First-principles data

Bi2Se2Te, sheet, two layers, parallel, Se over Se
functional: PBE+rVV10L
IP: 5.66 eV

ordered Al$_{0.5}$Ga$_{0.5}$Sb (No. 115)
functional: PBE
ρ$_{calc}$: 4.687 g/cm3
nearest-neighbor distance averaged over all atoms: 2.695 Å
a-axis lattice constant: 4.404 Å
unit cell dimension c: 6.215 Å
average distance between Al and its 4 nearest neighbours: 2.695 Å

SnInAu$_3$Ag$_3$ (No. 156), 2:2 superlattice
functional: r2SCAN
computed band-gap energy: 0.00 eV

In2GaAlSb4 (Pm)
functional: PBE
enthalpy of formation: -0.11 eV per atom

L12 Co$_3$Nb
functional: WC
mean density of states in a window of roughly ±0.4 eV centred on E$_F$: 1.079 states/eV per atom

AuCuSn (I4/mmm)
functional: r2SCAN
V/N: 18.1 Å3/atom

BiNb$_3$TaAsP$_2$ (No. 6), 2:2 superlattice
functional: PET-OMAD-S (machine-learned potential)
V/N: 17.7 Å3/atom

In$_2$AlScN$_4$ (No. 13), 2:2 superlattice
functional: LDA
remark: doubtful: it includes the strain energy of another functional's geometry
enthalpy of formation: -0.90 eV per atom

GdPtBi (F-43m)
functional: PBE
largest single-site spin moment (m$_{max}$): 6.801 μ_B
expt.: ordered moment 7.6 μB (half-Heusler (MgAgAs type), for Gd, 0 K, neutron powder diffraction)

GeC, freestanding sheet, two monolayers in the same orientation, carbon above carbon
functional: SCAN
computed band-gap energy: 1.53 eV

Al$_2$KCsF$_8$ (No. 115), 1:1 superlattice
functional: r2SCAN
ρ$_{calc}$: 2.982 g/cm3
nearest-neighbor distance averaged over all atoms: 1.886 Å
a-axis lattice constant: 7.360 Å
unit cell dimension c: 3.885 Å
average distance between K and its 8 nearest neighbours: 2.951 Å
average distance between Cs and its 8 nearest neighbours: 2.992 Å

Al$_2$CuCo (No. 4)
functional: LDA
mean density of states in a window of roughly ±0.4 eV centred on E$_F$: 0.394 states/eV per atom